Simulation summary

Q: What does r2SCAN give for Ca2RuO4 in Cmce?
A: The cell volume per atom is 12.5 Å³/atom.
As measured, Ca2RuO4 (Pbca) has a volume of 12.69 Å³/atom (diffraction).

Task: estimate the MACE-MPA-0 (machine-learned potential) result for FeAlO3 in R32 (remark: not the ground state).
Answer: Voigt–Reuss–Hill shear modulus 86.55 GPa, modulus of elasticity (Hill average) 219.0 GPa, C11 283.4 GPa, C12 115.9 GPa, C13 81.42 GPa and C33 278.0 GPa

Task: estimate the TPSS result for cubic CdSc2O4 in Fd-3m, no. 227 (cell parameters taken from CdGa2O4).
Answer: theoretical electronic band gap 3.43 eV

Q: What does GFN1-xTB (tight binding) give for hexagonal TiMo3S8 in P-6m2, no. 187 (remark: doubtful: it relaxed to a cell whose proportions differ from the given one's by over 8%; without LO-TO splitting)?
A: The highest Γ-point phonon frequency is 403 cm-1.

Task: estimate the PET-OMat-S (machine-learned potential) result for monoclinic Sn2ZrSiGe4 in Pm, no. 6.
Answer: formation enthalpy 0.18 eV per atom

Q: What does SevenNet-l3i5 (machine-learned potential) give for hexagonal CsBa2PBr2 in P-6m2, no. 187?
A: The lowest optical phonon frequency at Γ (imaginary shown as negative) is 27.24 cm-1.

Task: estimate the PBEsol result for orthorhombic Fe2Co3PtNi2 in Pmmm, no. 47 (-1% (001) biaxial strain).
Answer: electronic density of states near the Fermi level (within about 0.2 eV) 0.827 states/eV per atom, spin polarisation near the Fermi level -52.37 %, max. atomic spin moment m_s 2.765 μ_B, strain energy E_s 2.083 meV per atom and average in-plane normal stress (+ tensile, − compressive) -2.769 GPa

Task: estimate the PET-OMat-S (machine-learned potential) result for Ti6SeS5 in P-6m2 (+1.5% biaxial strain in the (0001) plane).
Answer: cell volume per atom 15.5 Å³/atom

Task: estimate the PET-OMat-S (machine-learned potential) result for tetragonal ordered SnSe0.5Te0.5 in P4/mmm, no. 123.
Answer: cell volume per atom 30.4 Å³/atom

Q: What does optB88-vdW give for SnSiS2Se2 in C2 (+4.5% biaxial strain in the (001) plane, other dimensions held)?
A: The theoretical electronic band gap is 1.70 eV.

Q: What does LDA give for Pt3Zn3Sn2 in Pmm2 (+2% uniaxial strain along [100], other dimensions held)?
A: The electronic density of states near the Fermi level (within about 0.2 eV) is 0.304 states/eV per atom.

Q: What does WC give for MoWN2 in P-6m2 (P-6m2 order with 8% unlike pairs)?
A: The electronic density of states near the Fermi level (within about 0.4 eV) is 0.562 states/eV per atom.

Q: What does PBE+D3(BJ) give for VSbCl in P3m1 (remark: not the ground state)?
A: The magnetic moment per atom is 0.37 μB per atom.

Q: What does PBE give for tetragonal Ca2TiMoO6 in I4/m, no. 87?
A: The cell volume per atom is 11.8 Å³/atom.

Task: estimate the LDA result for cubic TiNbCu4 in F-43m, no. 216.
Answer: magnetic moment per atom 0.31 μB per atom

Task: estimate the LDA result for orthorhombic ordered AlSb0.5As0.5 in Ima2, no. 46.
Answer: m_e* 0.12 m_0

Q: What does PBEsol give for orthorhombic AlGaAsN in I212121, no. 24?
A: The theoretical min. direct gap is 1.316 eV.

Q: What does PBE give for rhombohedral MgSnN2 (magnesium tin nitride) in R3m, no. 160 (+3% uniaxial strain parallel to [0001])?
A: The strain energy E_s is 7.718 meV per atom and the uniaxial stress σ (positive in tension) is 5.717 GPa.

Q: What does PBEsol give for orthorhombic HfGe2SiO8 in Pmmm, no. 47 (ε = +1.5% along [001], all other strain components zero) (remark: doubtful)?
A: The strain energy E_s is 3.187 meV per atom.

Q: What does PBE give for InGa2BP4 in P3m1 (on the lattice of InGa2BAs4)?
A: The theoretical electronic band gap is 0.00 eV.

Q: What does MACE-MPA-0 (machine-learned potential) give for rhombohedral V3GaO6 in R3, no. 146 (remark: doubtful)?
A: The cell volume per atom is 23.3 Å³/atom.

Q: What does HSE03 give for orthorhombic TiVO4 in Pmc21, no. 26?
A: The magnetic moment per atom is 0.17 μB per atom.

Task: estimate the PBE result for ScAlN2 in P-4m2.
Answer: cell volume per atom 12.6 Å³/atom

Task: estimate the PBE+D3(BJ) result for monoclinic WSSe in Cm, no. 8 (+1.6% (100) biaxial strain).
Answer: theoretical min. direct gap 1.157 eV
As measured, WSSe (alloy, P63/mmc) has an optical gap of 1.77 eV (1 layer, micro-photoluminescence peak).